First-principles data

* Y₃MgNi₂Bi₄ (R3m, no. 160): HSE06+D3 calculated bandgap energy 0.00 eV
* Ca₄SiTe₂ (I-42d, no. 122): HSE06 calculated bandgap energy 1.60 eV
* zavaritskite (bismuth oxide fluoride): DD-RSH-CAM with spin-orbit coupling calculated bandgap energy 5.15 eV [measured: band gap 3.4 eV]
* lithium tetrabromogallate (LiGaBr₄) (I-4, no. 82): r2SCAN calculated bandgap energy 4.27 eV
* PdHf8Ti15O48 (Cm): G0W0 with spin-orbit coupling calculated bandgap energy 3.51 eV
* CdZn₄Be₃Se₈ (P1, no. 1): HSE06 calculated bandgap energy 2.94 eV
* Al₄As₂S₃ (Cmc2₁, no. 36): HSE06 calculated bandgap energy 3.61 eV
* CsAlAs2Se5 (P1): DD-r2SCANH with spin-orbit coupling calculated bandgap energy 2.72 eV
* Ag2Ir2O7 (Fd-3m): r2SCAN calculated bandgap energy 0.00 eV
* PbGe7O16 (P1), no spin: HSE06 calculated bandgap energy 4.15 eV
* CuTa2O6 (Immm): r2SCAN+U calculated bandgap energy 1.87 eV [measured: CuTa2O6 (phase not stated): band gap 2.4 eV]
* BaSrC₃ (Cm, no. 8): HSE06 calculated bandgap energy 0.99 eV
* ordered Sb₂Te₀.₅Se₂.₅ (P2₁/c, no. 14): HSE06 calculated bandgap energy 1.31 eV
* Ca₄Bi₂O (Pnma, no. 62): HSE06 calculated bandgap energy 1.15 eV
* NaLa₁₂Sn₂VO₂₄ (R-3, no. 148): HSE06 calculated bandgap energy 3.30 eV
* K₂BiF₇ (P2₁/c, no. 14): HSE06 calculated bandgap energy 4.82 eV
* CsB₂C₄N (C2/c, no. 15): r2SCAN+rVV10 calculated bandgap energy 0.42 eV
* BaHf(BO₃)₂ (R-3, no. 148): G0W0 with spin-orbit coupling calculated bandgap energy 7.72 eV
* Cu₂HgSiSe₄ (I-42m, no. 121): HSE06 calculated bandgap energy 0.93 eV
* CsPt₂Te₃ (P-3m1, no. 164): HSE06 calculated bandgap energy 1.18 eV
* Cu₂GaBTe₄ (I-4, no. 82): HSE06 with spin-orbit coupling calculated bandgap energy 1.32 eV
* Cr3Ti2WO16 (P-1): r2SCAN+rVV10 calculated bandgap energy 1.99 eV
* NaNb₂O₄ (Pmmn, no. 59): r2SCAN calculated bandgap energy 0.00 eV
* CaTe (F-43m): HSE06 calculated bandgap energy 3.87 eV [measured: CaTe (Fm-3m): optical gap 4.1 eV]
* RbTa₂₂Nb₄S₄ (P4/mmm, no. 123): r2SCAN calculated bandgap energy 0.00 eV
* CaCe₃Co₄Si₄ (P4mm, no. 99): HSE06 calculated bandgap energy 0.00 eV
* MgInSbTe (Pmn21): r2SCAN+rVV10 calculated bandgap energy 1.25 eV
* LiAlGe2Se4 (P21/c): HSE06 calculated bandgap energy 2.33 eV
* Zr₂VAl₃ (P6₃/mmc, no. 194): r2SCAN calculated bandgap energy 0.00 eV
* InAl(BO₃)₂ (R-3, no. 148): DD-r2SCANH with spin-orbit coupling calculated bandgap energy 7.77 eV
* In₅Os(BO₃)₆ (P-1, no. 2): HSE06 calculated bandgap energy 2.22 eV
* barium orthovanadate (Ba₃V₂O₈) (R-3m, no. 166): r2SCAN calculated bandgap energy 4.18 eV [measured: optical gap 4.0 eV (rhombohedral, fundamental absorption boundary, optical absorption)]